With r2SCAN+U, we obtain for rhombohedral NiLaO₃ [R-3c, #167] a bulk modulus B of 174 GPa. When it is measured, the bulk modulus is 188 GPa (powder, room-temperature measurement).
Calculations on orthorhombic CuAgSbS₄ [Imma, #74] with r²SCAN yield a Cu-site μ_spin magnitude (incl. SOC) of 0.31 μB.
With r²SCAN, we obtain for orthorhombic Fe₁₃Si₃ [Amm2, #38] a second-order elastic constant C11 of 212 GPa, a second-order elastic constant C12 of 154 GPa, a second-order elastic constant C13 of 144 GPa, a second-order elastic constant C22 of 301 GPa, a second-order elastic constant C23 of 86.7 GPa and a second-order elastic constant C33 of 295 GPa.
With r²SCAN, we obtain for rhombohedral Y₃TbLi₄S₈ [R-3m, #166] a valence-band hole effective mass within the ab plane of 2.3 mₑ and a hole effective mass along the c axis of 0.45 mₑ.